DFT results

GaAl₂As₃, slab cut parallel to the (100) plane, t_film ≈ 10 Å, surface ∥ parent {110}_cubic, outermost As → Sb / DFT-PBE / electron affinity: 4.27 eV
Zr₃RuW₂Si₃ (Amm2, #38) / DFT (LDA) / net magnetic moment: 0.00 μB/atom
NbTa₂TiO₈ (P-1, #2) / DFT-PBEsol / density of states within about 0.4 eV of the Fermi level: 0.507 states/eV per atom / spin polarisation near the Fermi level: 3.10 % / largest spin moment on one atom: 0.090 μB
α-SnO, two-dimensional crystal, 1 ML / r²SCAN+rVV10 (remark: doubtful: it includes the strain energy of another functional's geometry) / formation energy: -1.38 eV/atom
Al₂SeS, two-dimensional crystal / RPBE / electron affinity: 3.82 eV
AuCrO2 (R-3m) / DFT-PBE / volume: 12.4 Å³/atom
NaNO2 (Imm2), (010) surface, 13.5 Å film / DFT (r2SCAN) / surface energy: 0.45 J/m2
SnGeO₄ (Cmmm, #65), (100) surface plane, 12.9 Å thick / rigid-ion Morse (force field) / surface energy: 2.10 J/m2
SnSiGe₂ (P1, #1), neutral silicon-on-germanium antisite (Si_Ge) (site 4 of 4), 32-atom host supercell, chemical potentials taken from the elemental phases / DFT-PBE / formation energy: 0.09 eV
Cd₃ZnS₄ (Cm, #8) / DFT (r2SCAN) / volume: 23.9 Å³/atom
rhombohedral CsGeBr₃, substitutional bismuth on the germanium site (Bi_Ge), 1-in-7 replacement / BLYP (remark: doubtful: it includes the strain energy of another functional's geometry) / substitution energy: 1.08 eV
WMoS2Se2, Bi substituting for Se (next to 1 Mo and 2 W) in a sheet, 1 in 12 / r²SCAN+rVV10 / net spin moment of the cell: 1 μB / largest spin moment on one atom: 0.138 μB
3C-GaP, (110) surface plane, 9.6 Å thick / DFT-PBE / electron affinity: 4.36 eV; vs experimental value: electron affinity = 3.74 eV ((110) face, photoemission ionisation energy less the band gap)
1T-TaS2 (P-3m1), sheet, 2 layers / r²SCAN+D3(BJ) / work function: 5.14 eV; vs experimental value: TaS2 (P-3m1): work function = 5.2 eV
Si₉C (Imm2, #44) / MACE-MPA-0 (machine-learned potential) / bulk modulus: 76 GPa
Ga₂AlN₂As (P3m1, #156), substitutional magnesium on the aluminum site (Mg_Al), 1-in-4 replacement / DFT-PBE / density of states within about 0.4 eV of the Fermi level: 0.095 states/eV per atom
SnPbSi₂Ge₄ (Fmm2, #42) / DFT-PBEsol / density: 5.493 g/cm³ / mean distance to the nearest neighbour: 2.503 Å / lattice constant a: 8.259 Å / lattice constant b: 8.322 Å / lattice constant c: 11.84 Å / mean distance from Sn to its 4 nearest neighbours: 2.592 Å
YScO₃ (P-1, #2), neutral yttrium vacancy (V_Y), 30-atom host supercell, chemical potentials taken from the elemental phases / DFT (r2SCAN) / formation energy: 12.97 eV
TaMo₅ (Cmmm, #65), (010) surface plane, 20.2 Å thick / EAM (force field) / surface energy: 2.08 J/m2
GeBiSbTe₄ (R3m, #160) / DFT (LDA) / elastic constant C44: 39.01 GPa / Poisson's ratio (Hill average): 0.233
AgTaS₃ (Cmcm, #63), neutral copper interstitial (Cuᵢ), 30-atom host supercell, chemical potentials taken from the elemental phases / DFT-PBE / formation energy: 0.92 eV
BN (P-6m2, #187), two-dimensional crystal, 4L / PW91 / hole mass (harmonic mean over directions): 0.939 m_e
Zn₃STe₂ (P3m1, #156) / rSCAN / calculated smallest direct gap: 0.854 eV
VMoPt₄ (C2/m, #12) / MACE-MPA-0 (machine-learned potential) (remark: without LO-TO splitting) / highest zone-center phonon frequency: 233 cm-1